Computed values

| Formula | Symmetry | System | Method | Calculated band gap [eV] | lab value |
|---|---|---|---|---|---|
| ordered Ge₀.₃₇₅Si₀.₆₂₅ | Amm2 | - | PBE0 | 1.53 | - |
| BeGeCTe | I2₁2₁2₁ | using the BeSnCTe cell parameters | GGA-PBE | 0.00 | - |
| Ni2In-type Cu₂In | - | P = 6 GPa | GGA-PBEsol | 0.00 | - |
| 2H-tungsten diselenide | P6₃/mmc | P = 2 GPa | HSE06@PBE | 1.24 | WSe2 (P63/mmc) at ambient pressure: band gap 1.16 eV (single crystal, indirect, photocurrent spectroscopy) |
| MnFePtNi | Pmmm | +4.5% shear strain between [100] and [010] | GGA-PBEsol | 0.00 | - |
| CdZnSSe | P3m1 | P = 6 GPa | GW (G0W0@PBE) | 1.73 | Cd0.5Zn0.5S0.5Se0.5 (wurtzite, P63mc): band gap 2.43 eV (film, 300 K, optical transmission) |
| Pb₂SnS₂Te | Immm | under biaxial strain of -4.5% in the (001) plane, other dimensions fixed | GGA-PBEsol | 0.00 | - |
| α-bismuth ferrite | - | - | GGA-PBE | 1.10 | - |
| W3Hf5Si6Ge2 | Pmm2 | on the lattice of W3Ti5Si6Ge2 | r2SCAN+rVV10 | 0.00 | - |
| NbRu₂ | P6₄22 | P = 4.5 GPa | GGA-PBE | 0.00 | - |
| SrHfS3 | P3m1 | - | HSE06 hybrid DFT | 2.16 | - |
| CuCoAl | Pmmm | - | GGA-PBE | 0.00 | - |
| NbMo₂ | Fmmm | - | DFT-LDA | 0.00 | - |
| MgAg₂In | Fm3̄m | uniaxial strain ∥ [111]: -4.5%, transverse dimensions constant | GGA-PBE | 0.00 | - |
| Mg₆SnZnSe₈ | C2/m | under biaxial strain of -3% in the (001) plane | HSE06@PBE | 0.71 | - |
| CaZn2Ge2 | P4/nmm | - | GGA-PBEsol | 0.00 | - |
| K2HgAs | P63/mmc | - | GGA-PBE | 0.00 | - |
| ordered Sn₀.₅Si₀.₅C | P3m1 | P3m1 ordering, 12% unlike pairs | GGA-PBE | 0.98 | - |
| CsSnBr2I | Amm2 | - | PBE+D3 | 0.29 | CsSnBr2I (alloy, Pm-3m): band gap 1.65 eV (optical absorption onset) |
| ordered W₀.₇₅Mo₀.₂₅S₂ | P6̄m2 | - | optB88-vdW+U | 0.72 | W0.75Mo0.25S2 (alloy, P63/mmc): optical gap 1.9 eV (1 layer, reflectance contrast at room temperature) |
| Mg₂CdO₃ | P3̄m1 | using the Mg₂ZnO₃ cell parameters | DFT-LDA | 2.56 | - |
| RbSrLaTeO₆ | F4̄3m | - | GW (G0W0@PBE) | 5.07 | - |
| Sc₂GaN₃ | P3̄m1 | using the Sc₂AlN₃ cell parameters | GGA-PBE | 0.77 | - |
| AgCrO₂ (silver chromite) | C2/m | - | HSE06 hybrid DFT | 2.86 | AgCrO2 (R-3m): band gap 1.68 eV |
| rh-indium oxide | - | - | GGA-PBEsol | 1.15 | band gap 3.0 eV (corundum type, approximate) |
| InGaPAs | R3m | - | r2SCAN meta-GGA | 0.45 | - |
| CeOS | F4̄3m | - | AM05 | 1.19 | - |
| Sr₂Fe₂OS₂F₂ | I4/mmm | +2% strain applied along the [100] axis | revTPSS | 0.00 | - |
| PbSnZr₂O₆ | P4/mmm | - | HSE06@PBE | 3.05 | - |
| Mg₃SeTe₂ | Imm2 | +1.5% strain applied along the [100] axis | GGA-PBEsol | 2.11 | - |
| ordered Ga₀.₂Al₀.₈Sb | Imm2 | under biaxial strain of -2.25% in the (010) plane | HSE06@PBE | 1.30 | Ga0.2Al0.8Sb (alloy, F-43m): band gap 1.49 eV (300 K, cast ingot, p-type 8.6e17 to 2.8e18 cm-3, optical) |
| Ta₃WC₄ | Pmmm | - | DFT-LDA | 0.00 | - |